Task: estimate the r2SCAN+rVV10 result for GaAlB2N4 in P3m1.
Answer: calculated lowest direct band-gap energy E_dir 3.331 eV

Q: What does rVV10 give for 2H-WSe2 (remark: without LO-TO splitting)?
A: The top zone-centre optical mode is 289 cm-1.
Experimentally, it has a highest zone-centre phonon of 310 cm⁻¹ (resonant Raman scattering).

Q: What does DFT-PBE give for AlB2-type TaB2 in P6/mmm?
A: The average volume per atom is 9.2 Å3/atom.
When it is measured, the volume is 8.90 Å³/atom (diffraction).

Task: estimate the DFT-PBEsol result for MnWPAs in P3m1 (remark: not the ground state).
Answer: density 10.17 g/cc, mean nearest-neighbour distance 2.361 angstrom, cell parameter a 3.227 angstrom, lattice parameter c 6.241 angstrom and mean W-site bond distance (CN = 6) 2.510 angstrom

Task: estimate the DFT (LDA) result for ZrSiO4 in F-43m.
Answer: average volume per atom 22.8 Å3/atom
As measured, ZrSiO4 (I41/amd) has a volume of 10.90 Å³/atom (diffraction).

Q: What does DFT (r2SCAN) give for Mn2NiCu in R3m (shear strain of +2.4% between the [0001] and [11-20] directions)?
A: The DOS near E_F (about ±0.2 eV) is 1.188 states/eV per atom, the mean Fermi speed is 2.470 10⁵ m/s, the ΔE vs. the undeformed cell is 1.498 meV per atom and the τ_shear is 1.880 GPa.

Q: What does DFT-PBE give for Fe2Cu2InAl in P-6m2 (5 GPa)?
A: The average volume per atom is 13.5 Å3/atom.

Q: What does PBE+D4 give for In5PAs4 in R3m (remark: doubtful)?
A: The arithmetic mean of the Voigt and Reuss shear moduli is 25.40 GPa, the VRH-averaged elastic modulus E is 66.20 GPa, the elastic stiffness constant C11 is 95.04 GPa, the elastic stiffness constant C12 is 40.63 GPa, the elastic stiffness constant C13 is 32.46 GPa and the elastic stiffness constant C33 is 103.9 GPa.

Task: estimate the DFT (r2SCAN) result for Nb2O5 in I4/mmm.
Answer: average volume per atom 18.8 Å3/atom
As measured, Nb2O5 (C2/c) has a volume of 11.91 Å³/atom (diffraction).

Q: What does DFT (LDA) give for Ga5P2As2Sb in Cm?
A: The average electron effective mass is 0.04 m0.

Task: estimate the DFT (LDA) result for BaPbHf2O6 in P4/mmm (remark: without LO-TO splitting).
Answer: top zone-centre optical mode 786 cm-1

Task: estimate the DFT (r2SCAN) result for ScVNb2O8 in C222.
Answer: density 4.465 g/cc, mean nearest-neighbour distance 1.989 angstrom, cell parameter a 5.568 angstrom, cell parameter along the b axis 9.881 angstrom, lattice parameter c 5.539 angstrom and mean V-site bond distance (CN = 6) 2.019 angstrom